First-principles data

formula; symmetry; system; method; remark; result; experiment
HfSiC2; P63mc; Al substituting for Si (site 1 of 2), 8.33% Al; HSE06; doubtful: differences from other cells or methods may come from unequal k-meshes, smearings or other settings; theoretical widest gap near the Fermi level 1.110 eV; -
B20 RuGe; P213; Be substituting for Ru, 12.5% Be; HISS+SOC; -; "theoretical widest gap near the Fermi level 0.546 eV; theoretical gap between filled and empty levels 0.546 eV"; undoped RuGe (B20 cubic, P213): band gap = 0.15 eV (ceramic, electrical resistivity)
Sc2C3N6; R-3c; -; TASK; -; "theoretical widest gap near the Fermi level 4.268 eV; theoretical gap between filled and empty levels 4.268 eV"; -
Rb2KAu3Bi2; R-3m; -; HSE06; -; "theoretical widest gap near the Fermi level 1.429 eV; theoretical gap between filled and empty levels 1.429 eV"; -
magnesium oxide (MgO); Ibam; N(O) (site 1 of 3), substituted fraction x = 1/24; PBEsol; -; "theoretical widest gap near the Fermi level 2.150 eV; theoretical gap between filled and empty levels 0.454 eV"; undoped MgO (magnesia, Fm-3m): band gap = 7.8 eV
Cd₂SSe; Pmm2; neutral V(Se) (site 1 of 3), 32-atom simulation cell; evGW0@r2SCAN; -; "theoretical widest gap near the Fermi level 2.137 eV; theoretical gap between filled and empty levels 2.137 eV"; -
CsLaCdTe₃; Cmcm; neutral V(Cd), 36-atom simulation cell; r²SCAN; -; "theoretical widest gap near the Fermi level 1.162 eV; theoretical gap between filled and empty levels 1.162 eV"; -
clinoenstatite-type magnesium metagermanate; -; -; DD-PBE0; -; "theoretical widest gap near the Fermi level 5.988 eV; theoretical gap between filled and empty levels 5.988 eV"; MgGeO3 (Pbca): optical gap = 5.68 eV (polycrystal, 295 K, diffuse reflectance)
LaTl₂P₂S₇; C2/m; -; vdW-DF3-opt1; -; "theoretical widest gap near the Fermi level 1.942 eV; theoretical gap between filled and empty levels 1.942 eV"; -
MgCd2S2Se; Cm; neutral S vacancy (site 4 of 4), 36-atom cell; DD-r2SCANH; -; "theoretical widest gap near the Fermi level 2.968 eV; theoretical gap between filled and empty levels 2.968 eV"; -
CsAgAu₂Se₂; C2/m; neutral Au(Cs), 36-atom simulation cell; LC-ωPBE; -; "theoretical widest gap near the Fermi level 6.649 eV; theoretical gap between filled and empty levels 6.649 eV"; -
LiFeSn2O6; C2/c; Ru substituting for Fe, 1 in 4; HSE06; "not the ground state; doubtful"; theoretical widest gap near the Fermi level 1.743 eV; -
BaRuO₄F; C2/m; -; HSE06; doubtful: the run may have ended in a false, metastable or unconverged electronic or spin state; "theoretical widest gap near the Fermi level 2.541 eV; theoretical gap between filled and empty levels 0.099 eV"; -
cinnabar-type mercury selenide; P3₂21; Na(Hg), substituted fraction x = 1/12; r²SCAN; -; "theoretical widest gap near the Fermi level 1.122 eV; theoretical gap between filled and empty levels 0.000 eV"; undoped HgSe (F-43m): band gap = 0.0 eV (zero-gap material)
SnGe₂Se₂Te; P3m1; -; r²SCAN; -; "theoretical widest gap near the Fermi level 0.384 eV; theoretical gap between filled and empty levels 0.384 eV"; -
tetragonal strontium hafnate; -; C(O) (6-fold site), substituted fraction x = 1/18; r²SCAN; -; "theoretical widest gap near the Fermi level 1.317 eV; theoretical gap between filled and empty levels 0.900 eV"; undoped SrHfO3 (cubic perovskite, Pm-3m): band gap = 6.1 eV
calcium hydride iodide (CaHI); -; Sr(Ca) in a sheet, dopant: Sr, 25%; HSE06; -; "theoretical widest gap near the Fermi level 4.771 eV; theoretical gap between filled and empty levels 4.771 eV"; -
Bi₂OSF₂; Pmc2₁; Sn(Bi) (7-fold site), substituted fraction x = 1/8; RS-DDH; doubtful; theoretical widest gap near the Fermi level 1.557 eV; -
stannite Cu₂CdSnTe₄; -; -; HSE06; doubtful; theoretical widest gap near the Fermi level 0.686 eV; -
MgZn₂S₃; P31m; -; PBE0; -; "theoretical widest gap near the Fermi level 4.375 eV; theoretical gap between filled and empty levels 4.375 eV"; -
Mg₄CdZnO₆; C2/m; -; HSE06; -; "theoretical widest gap near the Fermi level 4.161 eV; theoretical gap between filled and empty levels 4.161 eV"; -
ZrSSe; P6₃mc; -; DD-RSH-CAM; -; "theoretical widest gap near the Fermi level 1.472 eV; theoretical gap between filled and empty levels 1.472 eV"; ZrSSe (P-3m1): band gap = 1.46 eV (single crystal, n-type, approximate)
magnesium orthosilicate (Mg₂SiO₄); Cmc2₁; Ga(Si), substituted fraction x = 1/6; HSE06; -; "theoretical widest gap near the Fermi level 5.891 eV; theoretical gap between filled and empty levels 0.054 eV; net spin moment of the cell 1 μB; largest spin moment on one atom 0.197 μB"; undoped Mg2SiO4 (forsterite, Pnma): band gap = 8.8 eV (298 K, approximate value)
Si₃Ge₂Sn; Pmm2; Bi(Sn) (site 1 of 2), substituted fraction x = 1/4; HSE06; -; "theoretical widest gap near the Fermi level 0.295 eV; theoretical gap between filled and empty levels 0.000 eV"; -